Simulation summary

According to PBEsol, Co3C [Pnma] (-2.4% uniaxial strain along [100]) has a net moment of 0.70 μB per atom.
At the PBEsol level, Ta5C6 [P6_3/mcm, #193] shows a calculated band gap of 0.00 eV.
At the LDA (VWN) level, Hf4AlGa [P4/mcc, #124] (remark: doubtful: it includes the strain energy of another functional's geometry) shows an energy relative to the I422 order of 4.826 meV/atom.
At the PBE level, Hg2BiBr [R-3m, #166] shows a volume of 31.3 Å³ per atom.
At the PBEsol level, MgZn2O3 [P3m1] (remark: doubtful) shows a static permittivity of 8.4.
At the PW91 level, alpha-quartz SiO2 [P3121] (-1.2% biaxial strain in the (0001) plane) (remark: doubtful) shows a hole mass (harmonic mean over directions) of 3.323 m_e.
At the PET-OMAD-S (machine-learned potential) level, beryllium [P6_3/mmc, #194] ((0001) plane strained biaxially by +0.8%) shows a lowest optical phonon at the zone centre (negative if imaginary) of 464.8 cm⁻¹.
At the optB86b-vdW level, CrRu4NbN6 [P-3m1] shows a density of states within about 0.4 eV of the Fermi level of 0.629 states/eV per atom, a spin polarisation near the Fermi level of 23.23 % and a largest spin moment on one atom of 1.910 μB.
At the PBEsol level, Sn2GeSi3N8 [Pm] shows a mean electron mass of 0.33 electron masses.
At the MACE-MPA-0 (machine-learned potential) level, Pb2HfZrO6 [R3m] shows a shear modulus (Hill average) of 57.30 GPa, a Young's modulus (Hill average) of 149.3 GPa, an elastic constant C11 of 231.5 GPa, an elastic constant C12 of 96.81 GPa, an elastic constant C13 of 78.02 GPa and an elastic constant C33 of 179.9 GPa.
At the rigid-ion Morse (force field) level, SiGe3O8 [Immm, #71] ((001) plane strained biaxially by +3%) shows an energy relative to the unstrained cell of 31.44 meV/atom and a mean in-plane stress, positive in tension of 17.33 GPa.
At the revPBE+D3(BJ) level, beta-tin germanium shows a volume of 18.2 Å³ per atom. Experiment gives Ge (Fd-3m) a volume of 22.64 Å³/atom (298 K, diffraction).
According to PBE0@PBE, B2CS [R3m, #160] has a calculated band gap of 2.48 eV.
At the r²SCAN+D3(BJ) level, CsKGe2Br6 [Pm, #6] (uniaxial strain ∥ [100]: -2%) (remark: doubtful) shows a hole mass (harmonic mean over directions) of 2.266 m_e.
At the PBE level, HgGeSe2 [Pmn2_1, #31] ((001) plane strained biaxially by +1.2%) (remark: doubtful: it relaxed to a cell whose proportions differ from the given one's by over 8%) shows a mean electron mass of 0.35 electron masses.
According to PBE+D3(BJ), AlB2N3 [P6_3/mmc, #194] has a mean electron mass of 0.73 electron masses.
According to PBEsol, cubic cesium lead bromide [Pm-3m, #221] has a volume of 40.3 Å³ per atom. As measured, CsPbBr3 (Pm-3m) has a volume of 40.45 Å³/atom (diffraction).
According to LDA+U, CdI2-type vanadium(II) chloride [P-3m1, #164] (remark: not the ground state) has a largest spin moment on one atom of 2.701 μB.
According to optB88-vdW, BaNbMnSb2 [I-4m2, #119] has a calculated band gap of 0.00 eV.
At the vdW-DF2 level, PbCdSe2 [P-6m2, #187] (remark: doubtful: it includes the strain energy of another functional's geometry) shows an energy of formation of -0.37 eV per atom.
At the PBE level, Hf3TiC4 [Pmmm, #47] shows a calculated band gap of 0.00 eV.
At the PBE level, ZrHfSi2 [Pmmn, #59] shows a density of 7.486 g/cm³, a mean distance to the nearest neighbour of 2.718 Å, a lattice constant a of 3.909 Å, a lattice constant b of 7.541 Å, a lattice constant c of 4.905 Å and a mean distance from the Hf site to its 6 nearest neighbours of 2.772 Å.
According to LDA, ScAlO3 [R3c] has a volume of 9.4 Å³ per atom. Experiment gives ScAlO3 (Pnma) a volume of 9.30 Å³/atom (283 K, diffraction).
According to PBEsol, ZrO2 [P42/nmc] (+3.6% uniaxial strain along [110]) has a mean electron mass of 0.72 electron masses.